DFT results

According to r2SCAN meta-GGA, tetragonal thallium monoselenide has a volume per atom of 29.4 Å^3/atom. In the lab, it shows a volume of 28.02 Å³/atom (diffraction).
According to SevenNet-l3i5 (machine-learned potential), tetragonal HfMnO₆Sr₂ in P4/mmm, #123 (remark: not the ground state) has a volume per atom of 13.1 Å^3/atom.
According to SevenNet-l3i5 (machine-learned potential), tetragonal Ba₂NbO₆Sc in P4/mmm, #123 has a volume per atom of 14.6 Å^3/atom.
According to r2SCAN+D3(BJ), monoclinic RuO₄ (ruthenium tetroxide) in C2/c, #15 (at a pressure of 2 GPa) has a volume per atom of 13.3 Å^3/atom.
At the rVV10 level, CdCl2-type CoCl2 in R-3m (+1.6% uniaxial strain along [11-20]) shows a volume per atom of 20.9 Å^3/atom. Experimentally, unstrained CoCl2 (R-3m) has a volume of 21.09 Å³/atom (diffraction).
At the MACE-MPA-0 (machine-learned potential) level, cubic AuCa₂N in Fm-3m, #225 (at a pressure of 7.5 GPa) shows a volume per atom of 18.2 Å^3/atom. As measured, AuCa2N (Cmcm) at ambient pressure has a volume of 19.89 Å³/atom (diffraction).
At the DFT (PBEsol) level, TaSbO5 in I4mm shows a volume per atom of 18.6 Å^3/atom.
According to DFT (PBE), orthorhombic KO₆RbTa₂ in Amm2, #38 has a volume per atom of 13.3 Å^3/atom.
At the DFT (PBE) level, cubic B₃InP₄ in P-43m, #215 (+2.4% [111] uniaxial strain) shows a volume per atom of 15.2 Å^3/atom.
At the r2SCAN+D3(BJ) level, orthorhombic Mo₃ReS₈ in Pmm2, #25 (-1.6% (010) biaxial strain) shows a volume per atom of 17.4 Å^3/atom.
According to DFT (PBE), trigonal Cd₃HgTe₆Zn₂ in P3m1, #156 (at a pressure of 4.5 GPa) has a volume per atom of 30.7 Å^3/atom.
According to DFT (PBE), trigonal Cd₃Se₂Te in P-3m1, #164 has a volume per atom of 25.3 Å^3/atom.
At the r2SCAN meta-GGA level, trigonal selenium (remark: doubtful: it relaxed to a cell whose proportions differ from the given one's by over 8%) shows a volume per atom of 29.0 Å^3/atom. As measured, it has a volume of 26.10 Å³/atom (diffraction).
At the PET-OMat-S (machine-learned potential) level, rhombohedral InN₆Sc₅ in R32, #155 shows a volume per atom of 13.9 Å^3/atom.
According to DFT (PBE), orthorhombic Co₂Mo₂Si₃Ti in Cmcm, #63 (at a pressure of 6 GPa) has a volume per atom of 12.9 Å^3/atom.
According to WC, cubic InF₃ (indium fluoride) in Fm-3m, #225 has a volume per atom of 9.9 Å^3/atom. Experiment gives InF3 (R-3c) a volume of 15.19 Å³/atom (diffraction).